Computed values

formula  symmetry  system  lab value  method  remark  result
cubic MoBaO3  -  -  -  PET-OMAD-S (machine-learned potential)  -  average volume per atom 13.0 Å3/atom
PbZr2O3  P-6m2, hexagonal  -  -  LDA  -  E_form -2.44 eV atom⁻¹
MoWS2Se2  P-6m2, hexagonal  biaxially strained by -0.5% in the (0001) plane  -  PBE+D3(BJ)  -  average volume per atom 18.4 Å3/atom
Ti3Sr2BaO9  P-3m1, trigonal  biaxially strained by +1.5% in the (0001) plane  -  PBEsol  without LO-TO splitting  highest Γ-point phonon frequency 767 cm^-1
MgZnO2  P-6m2  -1% biaxial strain in the (10-10) plane  MgZnO2 (alloy, P63mc): band gap 4.5 eV (film)  r²SCAN  -  computed E_g 1.77 eV
PbSiSe2Te  -  two-dimensional structure  -  rVV10  -  E_form -0.04 eV atom⁻¹
rock-salt scandium nitride  -  in the HfN lattice  unstrained ScN (Fm-3m): Debye temperature 721 K  PET-MAD-S 1.6 (machine-learned potential)  -  polycrystalline longitudinal sound velocity 9.458 km s⁻¹; transverse elastic wave velocity in the polycrystal 6.064 km s⁻¹; Debye temperature derived from elastic moduli 875.6 K
Ge2BiSb3Te8  Cm, monoclinic  under 3 GPa pressure  -  r²SCAN  -  unit-cell parameter a 26.29 angstrom; b lattice parameter 4.204 angstrom; unit-cell parameter c 7.349 angstrom; theoretical density 7.150 g/cm^3; ⟨d_NN⟩ 2.950 angstrom; smallest first-neighbour distance of antimony 2.967 angstrom
SnSiO4  Cmmm, orthorhombic  biaxially strained by -0.75% in the (001) plane  -  HSE06  -  computed lowest direct bandgap 3.821 eV
Zr2S3Te  R-3m, rhombohedral  -  -  SevenNet-l3i5 (machine-learned potential)  -  stiffness matrix element C44 19.52 GPa; Poisson's ratio (Voigt–Reuss–Hill average) 0.301; polycrystalline longitudinal sound velocity 3.733 km s⁻¹; transverse elastic wave velocity in the polycrystal 1.991 km s⁻¹; Debye temperature derived from elastic moduli 224.1 K
Mn2SSe  P-6m2, hexagonal  uniaxial strain ε = +1% along [1-100]  -  PBE  -  net magnetic moment μ 0.00 μ_B/atom
α-magnesium antimonide  -  -  -  GW (G₀W₀@PBEsol)  -  computed lowest direct bandgap 1.648 eV
Ga4ZnCdO8  C2/m, monoclinic  biaxially strained by +1% in the (001) plane  -  PBE  doubtful  hole effective mass m_h* harmonically averaged over directions 1.680 m_e
FeB-type hafnium monosilicide  -  +2% strain along [100], no Poisson relaxation  -  rev-vdW-DF2  -  mean density of states in a window of roughly ±0.2 eV centred on E_F 0.219 states/eV per atom; elastic strain energy 5.004 meV atom⁻¹; uniaxial stress (tension positive) 4.644 GPa
Ga5InN6  Cm, monoclinic  biaxially strained by -1.5% in the (001) plane  -  GFN1-xTB (tight binding)  -  elastic strain energy 3.123 meV atom⁻¹; average in-plane normal stress (+ tensile, − compressive) -2.495 GPa
CsCl-type ruthenium aluminide  -  biaxially strained by -2.4% in the (001) plane  -  PBEsol  without LO-TO splitting  highest Γ-point phonon frequency 345 cm^-1
wurtzite InN  P63mc  +0.5% biaxial strain in the (0001) plane  unstrained InN (P63mc): volume 15.39 Å³/atom (diffraction)  MACE-MPA-0 (machine-learned potential)  -  average volume per atom 16.3 Å3/atom
V2ZrHfO8  C222, orthorhombic  -  -  PBEsol  -  theoretical density 5.649 g/cm^3; ⟨d_NN⟩ 1.944 angstrom; unit-cell parameter a 5.422 angstrom; b lattice parameter 9.990 angstrom; unit-cell parameter c 5.422 angstrom; average nearest-neighbor distance at the 6-coordinate V site 1.937 angstrom
RbK2VO3  P213  -  -  r²SCAN  -  net magnetic moment μ 0.00 μ_B/atom
BiSb (bismuth antimonide)  F-43m, cubic  -  -  HSE06  -  computed E_g 0.00 eV
t-zirconia  -  -  -  mBJ  doubtful  hole effective mass m_h* harmonically averaged over directions 1.504 m_e
BiTiI  P3m1, trigonal  under 1 GPa pressure  -  r²SCAN+rVV10+SOC  -  mean density of states in a window of roughly ±0.2 eV centred on E_F 1.209 states/eV per atom; mean Fermi velocity ⟨v_F⟩ 1.531 10⁵ m/s
TiGeO4  F-43m, cubic  -  -  r²SCAN  -  theoretical density 2.253 g/cm^3; ⟨d_NN⟩ 1.746 angstrom; unit-cell parameter a 8.162 angstrom; average nearest-neighbor distance at the 4-coordinate Ti site 1.799 angstrom
Co3Fe4Mn  Pm, monoclinic  uniaxial strain ε = -0.5% along [001]  -  LDA  -  computed E_g 0.00 eV